Simulation summary

According to HSE06+D3, calcite-type manganese carbonate (remark: D3 may have made this false) has a m<sub>spin</sub>(Mn) of 4.30 μB. Experimentally, it has an ordered moment of 5 μB (calcite, for Mn). At the HISS level, Ba<sub>2</sub>InTe<sub>5</sub>Y in Cmc2<sub>1</sub> (structure from r2SCAN with the rVV10 vdW correction) shows a computed energy gap of 1.66 eV. In experiments on it, the band gap is 1.36 eV (powder, diffuse reflectance).